PET-OMAD-S (machine-learned potential) gives w-BN ((101̄0) biaxial strain, ε = -2%) an energy relative to the unstrained cell of 14.95 meV/atom and a mean in-plane stress, positive in tension of -21.25 GPa.
r²SCAN predicts that ZnSn₃O₄ (P4mm, #99) has a hole mass (harmonic mean over directions) of 0.845 m_e.
AM05 gives CdSeO3 (Pnma) a volume of 11.8 Å³ per atom. Measurements on it find a volume of 13.43 Å³/atom (298 K, diffraction).
PET-OMAD-S+D3(BJ) (machine-learned potential) gives HgZnSeTe (R3m, #160) ((0001) biaxial strain, ε = +2.4%) a lowest optical phonon at the zone centre (negative if imaginary) of 25.73 cm⁻¹.